First-principles data

Compound & Symmetry & Case & measured & Method & Remark & Result \\
\hline
L11 CuPt & R-3m, No. 166 & under biaxial strain of +3% in the (0001) plane & - & r²SCAN & - & (ρλ)_c 18.87 10⁻¹⁶ Ω m²; E_strain 25.74 meV/atom; mean in-plane stress σ∥ (positive = tensile) 9.602 GPa \\
OsO2 & P42/mnm & +3% biaxial strain in the (001) plane, other dimensions held & - & PET-OMAD-S (machine-learned potential) & - & lowest zone-center optical phonon frequency (negative if imaginary) 145.6 cm-1 \\
zinc tin antimonide & I-42d, No. 122 & - & bulk modulus = 52.6 GPa (polycrystal, from pulse-echo speeds of sound extrapolated to zero porosity) & GGA-PBEsol & - & bulk modulus 47 GPa \\
zinc-blende AlP & F-43m & - & zone-centre TO phonon = 439 cm⁻¹ (sphalerite, 298 K) & DFT-LDA & without LO-TO splitting & highest Γ-point phonon frequency 439 cm-1 \\
nickel bismuthide & P63/mmc, No. 194 & at the lattice parameters of NiSb & - & GGA-PBEsol & - & average nearest-neighbor distance 2.564 Å; average of the 6 shortest interatomic distances from the Bi site 2.592 Å \\
ordered Hf0.5Zr0.5N & P-6m2, No. 187 & - & - & GGA-PBEsol & - & bulk modulus 272 GPa \\
AlIr2Ta & P4/mmm, No. 123 & - & - & r²SCAN & - & volume 14.6 Å³ per atom \\
rock-salt MgS & Fm-3m & +3% uniaxial strain along [001] & - & r²SCAN & - & E_strain 5.760 meV/atom; uniaxial stress (tension positive) 3.344 GPa \\
β′-AgMg & - & - & - & r²SCAN & - & density of states within about 0.2 eV of the Fermi energy 0.269 states/eV per atom; average band velocity magnitude at EF 13.25 10⁵ m/s; direction-averaged Drude plasma frequency 8.612 eV; bulk resistivity × MFP, directional mean 9.263 10⁻¹⁶ Ω m² \\
MgTe & F-43m & - & - & GGA-PBEsol & - & effective mass of electrons 0.17 m0 \\
Ga4NAs3 & P-43m, No. 215 & - & - & vdW-DF2 & - & theoretical electronic band gap 0.00 eV \\
half-Heusler NiScSb & - & under 10 GPa & - & r²SCAN & - & theoretical min. direct gap 1.617 eV \\
W2Nb2CN & P4mm, No. 99 & - & - & PET-MAD-S 1.6 (machine-learned potential) & - & volume 12.8 Å³ per atom \\
rock-salt titanium nitride & - & - & - & SevenNet-0 (machine-learned potential) & without LO-TO splitting & highest Γ-point phonon frequency 491 cm-1 \\
lead fluoride & Fm-3m, No. 225 & - & volume = 18.02 Å³/atom (diffraction) & PET-OMAD-S (machine-learned potential) & - & volume 17.1 Å³ per atom \\
tetragonal platinum(II) sulfide & - & under uniaxial strain of -2.25% in the [001] direction, other dimensions fixed & unstrained PtS (P42/mmc): optical gap = 1.4 eV (at an unstated temperature, by diffuse reflectance) & GGA-PBEsol & - & theoretical electronic band gap 0.71 eV \\
matlockite-type SrFCl & P4/nmm, No. 129 & - & - & AM05 & - & harmonic mean of the directional hole effective masses 1.473 m0 \\
L12 Pt3Sn & Pm-3m & - & - & GGA-PBEsol & - & elastic modulus C44 79.23 GPa; Poisson's ratio (Hill) 0.364; longitudinal wave velocity of the polycrystalline aggregate 4.221 km/s; transverse acoustic velocity vT in polycrystalline form 1.953 km/s; elastic-constant Debye temperature TD 259.5 K \\
TiTaB2 & P4/mmm & - & - & GGA-PBEsol & - & volume 11.6 Å³ per atom \\
HfSnO4 & Cmmm, No. 65 & - & - & r²SCAN & - & volume 12.3 Å³ per atom \\
zinc-blende ZnS & - & under 6 GPa & ZnS (cubic, F-43m) at ambient pressure: band gap = 3.68 eV (298 K) & B3LYP & - & theoretical min. direct gap 3.953 eV \\
InB3N4 & P-43m, No. 215 & - & - & DFT-LDA & - & effective mass of electrons 0.94 m0 \\
VWN & R3m, No. 160 & - & - & SevenNet-l3i5 (machine-learned potential) & - & lowest zone-center optical phonon frequency (negative if imaginary) 110.3 cm-1 \\
NaSbF6 & Fm-3m & at 10 GPa & - & GGA-PBEsol & without LO-TO splitting & highest Γ-point phonon frequency 758 cm-1 \\